Simulation summary

When WVO4 (I-4m2) is calculated with PET-OMat-S (machine-learned potential), the lowest zone-centre optic mode frequency (negative when imaginary) is 159.2 cm-1. We ran PBEsol on orthorhombic Nb4CO3 (Pmmm) and found that its formation energy is -1.32 eV per atom. When L12 Fe3Pd is calculated with r2SCAN, the net spin moment is 2.30 μB/atom. When hexagonal VRh3Co3As4 (P-6m2) is calculated with PBE, the lattice parameter along the a axis is 7.050 Å and the unit cell dimension c is 3.603 Å. When orthorhombic Tl2Ag2SnS4 (Ibam) is calculated with MACE-MPA-0 (machine-learned potential) (remark: without LO-TO splitting), the highest optical phonon frequency at Γ is 317 cm-1. When rhombohedral WC (tungsten carbide) (R3m) ((0001) in-plane biaxial strain of -3.6%) is calculated with rev-vdW-DF2, the electronic DOS in a window of about ±0.2 eV centered on the Fermi energy is 0.362 states/eV per atom, the mean carrier speed at the Fermi energy is 4.502 10⁵ m/s, the strain energy Es is 64.65 meV/atom and the ⟨σ∥⟩ (tension positive) is -29.38 GPa. When rhombohedral Hg2Zn5S6Se (R3m) ((0001) in-plane biaxial strain of -0.75%) is calculated with Stillinger-Weber (force field), the strain energy Es is 0.865 meV/atom and the ⟨σ∥⟩ (tension positive) is -0.837 GPa. When monoclinic MnFe2Co (C2/m) is calculated with PBEsol, the electronic DOS in a window of about ±0.2 eV centered on the Fermi energy is 1.054 states/eV per atom, the spin polarization near the Fermi level is 41.09 % and the maximum local spin moment is 2.539 μB. When Cd2ZnSe3 (P3m1) is calculated with r2SCANh, the calculated energy gap is 1.73 eV. As measured, Cd2ZnSe3 (alloy, P63mc) has a band gap of 1.99 eV (295 K, photoluminescence). When V3Te4 (P63/m) is calculated with MACE-MPA-0 (machine-learned potential) (remark: doubtful: it relaxed to a cell whose proportions differ from the given one's by over 8%), the polycrystalline shear modulus in the Voigt-Reuss-Hill approximation is 22.63 GPa, the Young's modulus (Voigt–Reuss–Hill average) is 54.14 GPa, the elastic modulus C11 is 55.58 GPa, the elastic modulus C12 is 15.28 GPa, the elastic modulus C13 is 20.52 GPa and the elastic modulus C33 is 43.86 GPa. We ran r2SCAN+rVV10 on hexagonal In2SeS (P-6m2) and found that its lowest zone-centre optic mode frequency (negative when imaginary) is 19.27 cm-1. When Ge3Si3N8 (R3) is calculated with MACE-MPA-0+D3(BJ) (machine-learned potential), the formation energy is -0.64 eV per atom. We ran PET-OMAD-S+D3(BJ) (machine-learned potential) on Ga2SeS (P-6m2) and found that its lowest zone-centre optic mode frequency (negative when imaginary) is 24.83 cm-1. We ran LDA on trigonal Mg2HgZn3Te6 (P3m1) (remark: doubtful: it includes the strain energy of another functional's geometry) and found that its formation energy is -0.47 eV per atom. We ran r2SCAN on ZrHfO4 (P21) (on the lattice of ZrTiO4) and found that its nearest-neighbor distance averaged over all atoms is 2.032 Å and its mean bond length between the Hf site and its 7 nearest neighbours is 2.098 Å. We ran r2SCAN on orthorhombic GeSiO4 (Cmmm) (uniaxial [100] strain of -2.4%) and found that its lowest zone-centre optic mode frequency (negative when imaginary) is 186.8 cm-1 and its average electronic part of the relative permittivity is 3.597.